First-principles data

MoMn in Cmmm, (010) surface, 8.5 Å film by PBEsol → net moment 0.77 μB/atom
RuFe2Ni(110) in P4/mmm, No. 123, slab thickness = 6.3 Å by PBE → net moment 1.84 μB/atom
CoRhAgCu in P1, No. 1 by r2SCAN → net moment 0.70 μB/atom
CoPt in P2/m, (001) surface, 19.4 Å film by r2SCAN → net moment 1.15 μB/atom
Mn2CdSi in P4/mmm, No. 123 by PBEsol → net moment 1.11 μB/atom
L12 FePd3(111) in Pm-3m, No. 221, slab thickness = 6.7 Å by LDA (VWN) → net moment 1.03 μB/atom
VSe2 in P-3m1, No. 164, two-dimensional (2D) nanosheet, layer count 4 by HSE03 (remark: not the ground state) → net moment 0.38 μB/atom
ReAg2Cl6 in R-3, sheet, 1 layer by PBE → net moment 0.33 μB/atom
Co2Cu(001) in P2/m, No. 10, slab thickness = 18.5 Å by PBE → net moment 1.14 μB/atom
MnCoFeNi5 in P4/mmm, No. 123 by PBEsol → net moment 1.25 μB/atom
Cu3Au-type MnPt3(111), slab thickness = 6.8 Å by PBEsol → net moment 1.15 μB/atom
Fe3Sn, (0001) film, about 8 Å thick by PW91 → net moment 1.69 μB/atom
Ni by r2SCAN → net moment 0.74 μB/atom; vs experiment: saturation moment per atom = 0.61 μB (fcc, 298 K)
Fe3Pt, slab model of the (111) surface, roughly 11 angstroms thick by PBE → net moment 2.12 μB/atom
Fe2B(101) in I4/mcm, No. 140, slab thickness = 4.8 Å by r2SCAN → net moment 1.66 μB/atom
L12 Fe3Pd(111), slab thickness = 8.5 Å by r²SCAN+rVV10 → net moment 2.29 μB/atom
Fe2AlB2 in Cmmm, (100) surface, 4.3 Å film by LDA → net moment 0.43 μB/atom
alpha-LiErO2(001), slab thickness = 7.8 Å by HSE06 → net moment 0.75 μB/atom
Fe2CoNi2(110) in I4/mmm, No. 139, slab thickness = 7.0 Å by r2SCAN → net moment 1.82 μB/atom
NbFeZn2(110) in P4/mmm, No. 123, slab thickness = 3.9 Å by PBEsol → net moment 0.56 μB/atom
Fe2NiO3, slab model of the (001) surface, roughly 13 angstroms thick by PBEsol → net moment 1.65 μB/atom
TiMoCN in P3m1, No. 156 by PBE → net moment 0.19 μB/atom
MnCoF4, slab model of the (100) surface, approximately 10 Å in thickness, {110}-oriented in the parent tetragonal frame, hydrogen in place of the outermost fluorine by PBEsol → net moment 1.26 μB/atom
TiV3O8 in Cm, No. 8 by PBE → net moment 0.25 μB/atom
Mn3Sn in P63/mmc by PBE → net moment 1.27 μB/atom
Co, slab model of the (111) surface, roughly 8 angstroms thick by revPBE → net moment 1.66 μB/atom
PtSn2, slab model of the (111) surface, thickness ~11 Å, Ru replacing the outermost Sn atoms by PBE → net moment 0.19 μB/atom
L10 NiFe in P4/mmm, No. 123 by r2SCAN → net moment 1.74 μB/atom; vs experiment: Fe0.5Ni0.5 (alloy, Fm-3m): saturation moment per atom = 1.69 μB (experimental value quoted from Swartzendruber et al.)
WVO4(010) in Cmmm, No. 65, slab thickness = 3.4 Å by PBE → net moment 0.44 μB/atom
Fe, (111) film, about 10 Å thick, with Ru for the outermost Fe by PBE → net moment 0.91 μB/atom
CrNbSe3S, two-dimensional (2D) nanosheet by PBEsol → net moment 0.39 μB/atom
Fe3Co in Pmma, No. 51 by LDA → net moment 2.26 μB/atom; vs experiment: Fe0.75Co0.25 (alloy, Im-3m): saturation moment per atom = 2.45 μB (magnetization)